Calculated properties

In the lab, MgS (Fm-3m) shows a volume of 17.61 Å³/atom (diffraction). DFT (PBEsol) gives rock-salt magnesium sulfide a volume of 17.4 Å³/atom.
DFT (PBEsol) gives trigonal Cd$_2$MgTe$_3$ in No. 164 a volume of 26.7 Å³/atom.
SevenNet-l3i5 (machine-learned potential) gives Sc4SiO8 in C2/m a volume of 11.7 Å³/atom.
DFT (r2SCAN) predicts that tetragonal Cu$_2$TiSi in No. 123 has a volume of 13.0 Å³/atom.